First-principles data

1. Mg2Y (space group No. 139): MACE-MPA-0 (machine-learned potential) V/N 26 Å³/atom [experiment: Mg2Y (P63/mmc): volume = 25.65 Å³/atom (diffraction)]
2. FeRhCoSi (space group F-43m), +2% uniaxial strain along [001]: DFT (PBEsol) (remark: without LO-TO splitting) top zone-centre optical mode 295 cm-1
3. CdMg2Se3 (space group No. 71): r2SCAN+D3(BJ) computed E_g^dir 1.349 eV
4. RbScTe2 (space group No. 166): DFT-LDA formation energy from the elements -1.3 eV per atom
5. BaNbRhAs2 (space group No. 119): DFT (PBEsol) lowest ω_opt(Γ) (< 0 if imaginary) 66.30 cm-1
6. TiIrCoAl (space group F-43m), at 4 GPa: MS-PBEl computed energy gap 0.0 eV
7. BiInSe3 (space group No. 160), at 3 GPa: HSE06+D3(BJ) computed E_g^dir 0.952 eV
8. Tl2MnSnTe4 (space group I-42m): PBEsol+DMFT highest long-lived on-site d-electron moment in the paramagnetic (PM) phase 4.799 μ_B, max. d-shell μ_inst 4.821 μ_B
9. Cu2SiSe3 (space group No. 44): DFT-LDA density of states within about 0.2 eV of the Fermi energy 0.098 states/eV per atom
10. Fe5Sn (space group P-3m1): r2SCAN+SOC net magnetic moment μ 2.2 Bohr magnetons per atom
11. delta-GaSe (space group P63mc), +1% uniaxial strain along [1-100]: rVV10 V/N 26 Å³/atom [experiment: unstrained GaSe (P63mc): volume = 24.41 Å³/atom (diffraction)]
12. Y3Ag4InSe8 (space group No. 12), with the lattice vectors of Y3Ag4InS8: DFT (PBEsol) average distance from each atom to its closest neighbor 2.404 Å, average distance from the Se site to the atoms in its nearest-neighbour shell 2.312 Å
13. Sr2TaNO3 (space group No. 63), under biaxial strain of -2.4% in the (010) plane: r2SCAN meta-GGA lowest ω_opt(Γ) (< 0 if imaginary) -36.81 cm-1
14. RbVCl6 (space group C2/m): TPSSh (remark: doubtful: it relaxed to a cell whose proportions differ from the given one's by over 8%) computed E_g^dir 1.752 eV
15. Ti2Ag (space group I4/mmm), -1.5% uniaxial strain along [001]: WC computed energy gap 0.0 eV
16. IrCoCuAl (space group F-43m): HSE06 hybrid DFT (remark: without LO-TO splitting) top zone-centre optical mode 312 cm-1
17. AlCuN (space group No. 129), at 12 GPa: r2SCAN meta-GGA (remark: without LO-TO splitting) top zone-centre optical mode 704 cm-1
18. Hf4AlP (space group No. 97): HSE06 hybrid DFT computed energy gap 0.0 eV
19. CsGaS2 (space group I4/mcm): optB88-vdW (remark: doubtful: it includes the strain energy of another functional's geometry) formation energy from the elements -1.1 eV per atom
20. Na2ZnSiS4 (space group No. 82): PET-OMAD-S (machine-learned potential) formation energy from the elements -1.0 eV per atom
21. HfZrGa (space group No. 194): r2SCAN meta-GGA basal-plane resistivity due to electron-phonon scattering at 300 K 76.56 micro-ohm cm, phonon-induced electrical resistivity in the c direction at 300 K 29.12 micro-ohm cm, electron-phonon interaction constant lambda 0.713, electron mean free path at 300 K 2.415 nm
22. ordered YSb0.75As0.25 (space group No. 221): HSE06 hybrid DFT (remark: doubtful: it includes the strain energy of another functional's geometry) excess enthalpy over a mechanical mixture of Fm-3m YSb and Fm-3m YAs 42.55 meV/atom
23. ZrNb2Si6 (space group No. 21): PBEsol+DMFT computed energy gap 0.0 eV
24. La2Ag2O5 (space group No. 12): r2SCAN meta-GGA density of states within about 0.2 eV of the Fermi energy 0.265 states/eV per atom